DFT results

ReF6 (R-3); PBEsol+SOC; largest atomic spin magnetic moment: 0.687 Bohr magnetons; maximum absolute m_orb over all atomic sites: 0.427 Bohr magnetons
lanthanum iron oxide (No. 167), +−+− spin arrangement; DFT-r2SCAN (remark: doubtful); largest atomic spin magnetic moment: 3.961 Bohr magnetons; ΔE vs. the FM-start solution: -326.2 meV per Fe atom; vs measured: LaFeO3 (orthorhombic perovskite, Pnma): ordered moment 4.6 μB (for Fe)
murdochite-type Mg6MnO8, +0.5% uniaxial deformation along [001]; BEEF-vdW; largest atomic spin magnetic moment: 2.817 Bohr magnetons; energy relative to the unstrained structure: 0.126 meV per atom; stress along the uniaxial loading direction (positive for tension): 1.016 GPa
iron dichloride (No. 4); rVV10 (remark: not the ground state); largest atomic spin magnetic moment: 3.485 Bohr magnetons; vs measured: FeCl2 (hexagonal, R-3m): ordered moment 4.4 μB (for Fe, neutron diffraction)
Ba2F6FePb (No. 123); DFT-HSE06; largest atomic spin magnetic moment: 3.456 Bohr magnetons
Li2Mn2NiO6 (No. 146); B1WC; largest atomic spin magnetic moment: 2.854 Bohr magnetons
MnSe (P-3m1), -2% biaxial strain in the (0001) plane; rev-vdW-DF2; largest atomic spin magnetic moment: 3.495 Bohr magnetons; median energy of optical transitions: 2.804 eV; energy relative to the unstrained structure: 4.034 meV per atom; mean in-plane stress (negative in compression): -1.409 GPa
Bi2FeO6 (No. 58), 5 GPa; DFT-HSE06; largest atomic spin magnetic moment: 2.043 Bohr magnetons